First-principles data

ordered Hf0.5Ti0.5O2 [P2/c, no. 13], uniaxial [001] strain of -1% by MACE-MPA-0 (machine-learned potential) => energy relative to the unstrained cell 0.831 meV/atom, uniaxial stress, positive in tension -2.371 GPa
yttrium aluminum oxide YAlO3 [R32, no. 155], uniaxial [1-100] strain of +2.4% by HSE06 hybrid DFT => calculated band gap 5.76 eV
ordered Hf0.5Zr0.5O2 [Pc, no. 7] by DFT (PBE) => hole mass (harmonic mean over directions) 1.836 m_e
lithium manganese nitride Li2MnN2 [P-3m1, no. 164], uniaxial [1-100] strain of +0.75% by DFT (PBEsol) => lowest optical phonon at the zone centre (negative if imaginary) 307.6 cm⁻¹
strontium gallium niobium oxide Sr3GaNbO7 [I4mm, no. 107], biaxial ε_∥ = +2%, (001) plane by DFT (PBEsol) => lattice constant a 4.002 Å, lattice constant c 20.49 Å, density 5.438 g/cm³, mean distance to the nearest neighbour 2.092 Å, shortest distance from Ga to its first shell of neighbours 1.931 Å, longest distance from Ga to its first shell of neighbours 2.010 Å
Co-Fe compound CoFe [C2/m, no. 12], uniaxial [010] strain of +1.5% by DFT (PBE) => volume 11.5 Å³/atom; vs measured: unstrained CoFe (Pm-3m): volume = 11.66 Å³/atom (diffraction)
Ge1 Si6 Sn5 [P3m1, no. 156] by PET-OMat-S+D3(BJ) (machine-learned potential) => volume 26.2 Å³/atom
CdI2 [R-3m] by LDA (VWN) => calculated band gap 1.98 eV; vs measured: CdI2 (P63mc): band gap = 3.2 eV (an indirect gap, at an unstated temperature, by optical absorption, on a single crystal)
α-Ti [P63/mmc] by DFT (PBE) => bulk modulus 113 GPa; vs measured: bulk modulus = 107.3 GPa (α (hcp), 298 K, derived from measured elastic constants)
lanthanum silicide La3Si7 [Cmmm, no. 65], at the lattice parameters of La3Ge7 by DFT (PBEsol) => density of states within about 0.2 eV of the Fermi level 0.557 states/eV per atom
barium calcium titanium oxide BaCaTi2O6 [Fm-3m, no. 225], at the lattice parameters of BaSrTi2O6 by HSE03 => calculated band gap 2.94 eV
C3 Mo3 Pb2 Sn2 [P3m1, no. 156] by rev-vdW-DF2 => density of states within about 0.2 eV of the Fermi level 0.494 states/eV per atom
zirconium ruthenium nitride ZrRuN2 [R-3m, no. 166], biaxial ε_∥ = +2%, (0001) plane by DFT (PBE) => energy relative to the unstrained cell 15.55 meV/atom, mean in-plane stress, positive in tension 11.51 GPa
trigonal K2GeF6, uniaxial [0001] strain of +1.5% by r2SCAN meta-GGA (remark: doubtful) => hole mass (harmonic mean over directions) 6.584 m_e
Cr-Mo-Al compound CrMoAl8 [C2/m, no. 12] by DFT (PBEsol) => net moment 0.07 μB/atom
ordered Ga0.5Al0.5P [R3m, no. 160], at 1.5 GPa by r2SCAN meta-GGA => hole mass (harmonic mean over directions) 0.286 m_e
magnesium cadmium zinc sulfide MgCd2Zn2S5 [R3m, no. 160] by DFT (PBE) => bulk modulus 58 GPa
Li-Al-Bi compound Li3Al2Bi2 [C2/m, no. 12], biaxial ε_∥ = +2%, (010) plane by SevenNet-l3i5 (machine-learned potential) (remark: doubtful: it relaxed to a cell whose proportions differ from the given one's by over 8%) => volume 25.6 Å³/atom
lithium indium oxide LiInO2 [P4_12_12, no. 92] by DFT (PBEsol) => static permittivity 7.8
ordered ZnTe0.75Se0.25 [P-43m, no. 215] by PET-OMat-S+D3(BJ) (machine-learned potential) => longitudinal speed of sound in a polycrystal 3.748 km/s, transverse speed of sound in a polycrystal 1.944 km/s, elastic Debye temperature 216.6 K
rock-salt TaC [Fm-3m] by DFT (PBE) => bulk modulus 327 GPa; vs measured: bulk modulus = 344 GPa (room-temperature experiment of Brown et al. 1966)
sodium arsenide Na3As [Fm-3m, no. 225], uniaxial [110] strain of -1% by SevenNet-0+D3(BJ) (machine-learned potential) => lowest optical phonon at the zone centre (negative if imaginary) 88.99 cm⁻¹
hcp Ir [P6_3/mmc, no. 194] by DFT (PBE) => density of states within about 0.2 eV of the Fermi level 1.230 states/eV per atom, mean Fermi velocity 5.165 10⁵ m/s
ordered Ge0.5Sn2.5N4 [Pm, no. 6] by DFT (PBE) => shear modulus (Hill average) 34.19 GPa, Young's modulus (Hill average) 90.21 GPa, Poisson's ratio (Hill average) 0.319, Vickers hardness (empirical estimate) 5.162 GPa, longitudinal speed of sound in a polycrystal 4.759 km/s, transverse speed of sound in a polycrystal 2.452 km/s